Simulation summary

[r2SCAN] Ge2Si (P3m1): average volume per atom = 21.8 Å³ per atom
[MACE-MPA-0 (machine-learned potential)] Fe6PtNi (P4/mmm, no. 123), -1.5% biaxial strain in the (110) plane: average volume per atom = 12.4 Å³ per atom
[PET-OMAD-S+D3(BJ) (machine-learned potential)] SiO2 (P3121, no. 152), at 5 GPa: average volume per atom = 11.1 Å³ per atom [experiment: SiO2 (P3221) at ambient pressure: volume 12.56 Å³/atom (diffraction)]
[MACE-MPA-0 (machine-learned potential)] H2ZrTeO6 (R-3, no. 148): average volume per atom = 9.6 Å³ per atom
[PBEsol] B20 MnSi: average volume per atom = 11.3 Å³ per atom [experiment: volume 11.84 Å³/atom (diffraction)]
[LDA] SnMgO2 (P4/nmm): average volume per atom = 13.9 Å³ per atom
[PBE] SrNiIn4 (Cmcm, no. 63): average volume per atom = 24.2 Å³ per atom
[MEAM (force field)] PtNi3 (C2/m, no. 12), -0.5% uniaxial strain along [001]: average volume per atom = 11.9 Å³ per atom
[PBE] W: average volume per atom = 16.1 Å³ per atom [experiment: volume 15.85 Å³/atom (diffraction)]
[PBEsol] 10H-ZnS (P63mc, no. 186), -1.5% uniaxial strain along [11-20]: average volume per atom = 19.1 Å³ per atom [experiment: unstrained ZnS (10-layer polytype, P63mc): volume 19.76 Å³/atom (diffraction)]
[PBE+D3(BJ)] NbS2 (P63mc, no. 186): average volume per atom = 18.6 Å³ per atom
[PET-OMat-S (machine-learned potential)] B2 AuZn (Pm-3m): average volume per atom = 16.2 Å³ per atom [experiment: volume 16.23 Å³/atom (diffraction)]